We ran DFT-r2SCAN on scheelite-type calcium wolframate (remark: doubtful) and found that its hole mass (harmonic mean over directions) is 2.161 m_e.
When monoclinic Ga4NbSe8 (space group C2/m, no. 12) is calculated with DFT-r2SCAN, the formation energy is -0.61 eV/atom.
When tetragonal NbNO5 (space group P4/nmm, no. 129) is calculated with PET-MAD-S 1.6 (machine-learned potential), the lowest optical phonon at the zone centre (negative if imaginary) is -125.5 cm⁻¹.
When triclinic CuMnCl3I (space group P1, no. 1) is calculated with r2SCANh, the magnetic moment is 0.67 μB/atom.
When tetragonal WPdNi2Ge2 (space group P4mm, no. 99) is calculated with DFT-PBEsol, the elastic constant C33 is 327.0 GPa, the elastic constant C44 is 52.06 GPa, the Poisson's ratio (Hill average) is 0.369, the longitudinal speed of sound in a polycrystal is 5.020 km/s, the transverse speed of sound in a polycrystal is 2.284 km/s and the elastic Debye temperature is 322.8 K.
When tetragonal Ti8CoPd3 (space group P4/mmm, no. 123) (ε_biax = +2% in the (110) plane) is calculated with DFT-PBEsol, the volume is 15.4 Å³/atom.
We ran DFT-r2SCAN on tetragonal Pb3Ge2Sn (space group I-4m2, no. 119) (ε_biax = -0.75% in the (001) plane) and found that its calculated band gap is 0.00 eV.
We ran DFT-PBEsol on tetragonal PtPd6Au (space group P4/mmm, no. 123) and found that its volume is 14.9 Å³/atom.
When rhombohedral RbYIn2Br6 (space group R3, no. 146) (ε_biax = +1.6% in the (10-10) plane) is calculated with DFT-r2SCAN, the volume is 39.8 Å³/atom.
We ran vdW-DF-cx on monoclinic Rb4RuO4 (space group C2/m, no. 12) and found that its magnetic moment is 0.22 μB/atom.
When cubic PdPt3Ge8 (space group Pm-3m, no. 221) is calculated with AM05 (remark: doubtful), the reflectance at 589 nm is 59.64 %, the refractive index at 589 nm is 2.541 and the extinction coefficient at 589 nm is 3.556.
When cubic Ni2CoGe (space group F-43m, no. 216) is calculated with DFT-r2SCAN, the volume is 11.0 Å³/atom.
When unstrained Au2Pb (Fd-3m) is measured, the volume is 20.75 Å³/atom (diffraction). When cubic Au2Pb (space group Fd-3m, no. 227) (ε_biax = -1% in the (001) plane) is calculated with PET-OMat-S (machine-learned potential), the volume is 22.2 Å³/atom.
We ran PBEsol+DMFT on hexagonal InSnCrH6 (space group P-6m2, no. 187) and found that its largest lasting moment of a d shell in the paramagnet is 1.285 μB, its largest instantaneous moment of a d shell is 2.102 μB and its mass enhancement of the quasiparticles is 3.744.
When monoclinic ordered BiSe1.75S0.25 (space group Cm, no. 8) (uniaxially strained by -1.6% along [010]) is calculated with r2SCAN+D3(BJ), the calculated band gap is 0.94 eV.
When tetragonal CaPb2Se3 (space group I4/mmm, no. 139) is calculated with DFT-HSE06, the density is 6.719 g/cm³, the mean distance to the nearest neighbour is 3.002 Å, the lattice constant a is 4.318 Å, the lattice constant c is 18.33 Å and the mean distance from the Se site to its 6 nearest neighbours is 3.054 Å.
We ran DFT-HSE06 on hexagonal Fe2GaC (space group P-6m2, no. 187) and found that its magnetic moment is 0.00 μB/atom.
Experimentally, BaHgSn (P63/mmc) has a volume of 33.17 Å³/atom (diffraction). We ran DFT-PBEsol on hexagonal BaHgSn (space group P63/mmc, no. 194) and found that its volume is 32.6 Å³/atom.
We ran vdW-DF-cx on tetragonal TiMn2Pt (space group P4/mmm, no. 123) (spin-parallel state) and found that its volume is 13.3 Å³/atom.
When monoclinic Sr2WTiO6 (space group C2/m, no. 12) (uniaxially strained by -0.8% along [100]) is calculated with PBEsol+DMFT, the largest lasting moment of a d shell in the paramagnet is 0.081 μB, the largest instantaneous moment of a d shell is 1.304 μB and the mass enhancement of the quasiparticles is 1.061.
We ran r2SCAN+rVV10 on trigonal W2VSnTe8 (space group P3m1, no. 156) and found that its density of states within about 0.4 eV of the Fermi level is 0.563 states/eV per atom, its spin polarisation near the Fermi level is 22.74 % and its largest spin moment on one atom is 1.659 μB.
When RhSn2 (space group Cmce) is calculated with OFR2 (remark: doubtful: the average over energy may be far from the value at the Fermi level itself, and can even change the other way), the density of states within about 0.4 eV of the Fermi level is 0.381 states/eV per atom.
When SiAl2C (space group R-3m) is calculated with DFT-PBEsol, the lowest optical phonon at the zone centre (negative if imaginary) is -51.48 cm⁻¹.
When monoclinic Ni3Ag2CuSn2 (space group Pm, no. 6) is calculated with HSEsol, the calculated band gap is 0.00 eV.
When tetragonal MoPt3Si2 (space group P4/mmm, no. 123) is calculated with PBEsol+SOC, the density of states within about 0.2 eV of the Fermi level is 0.632 states/eV per atom.
We ran r2SCAN+D3(BJ) on C6H2Cl2O4 (space group P21/c) (at 6 GPa) and found that its calculated smallest direct gap is 0.878 eV.
When tetragonal SrCuIn3 (space group I4mm, no. 107) is calculated with DFT (LDA), the density of states within about 0.2 eV of the Fermi level is 0.386 states/eV per atom.
When tetragonal BaPdIrSi2 (space group I-4m2, no. 119) is calculated with DFT-HSE06 (remark: doubtful: it includes the strain energy of another functional's geometry), the formation energy is -0.78 eV/atom.
We ran PET-OMat-S (machine-learned potential) on hexagonal KYO2 (space group P63/mmc, no. 194) (at a pressure of 10 GPa) and found that its volume is 14.8 Å³/atom.
When orthorhombic molybdenum(VI) sulfide (space group Pnma, no. 62) is calculated with DFT (LDA), the calculated smallest direct gap is 1.064 eV.
We ran DFT-HSE06 on orthorhombic Nb2MoO8 (space group Cmm2, no. 35) and found that its calculated band gap is 2.51 eV.
When FePtPdNi (space group I-4m2) is calculated with DFT (LDA) (remark: doubtful: it includes the strain energy of another functional's geometry), the formation energy is -0.09 eV/atom.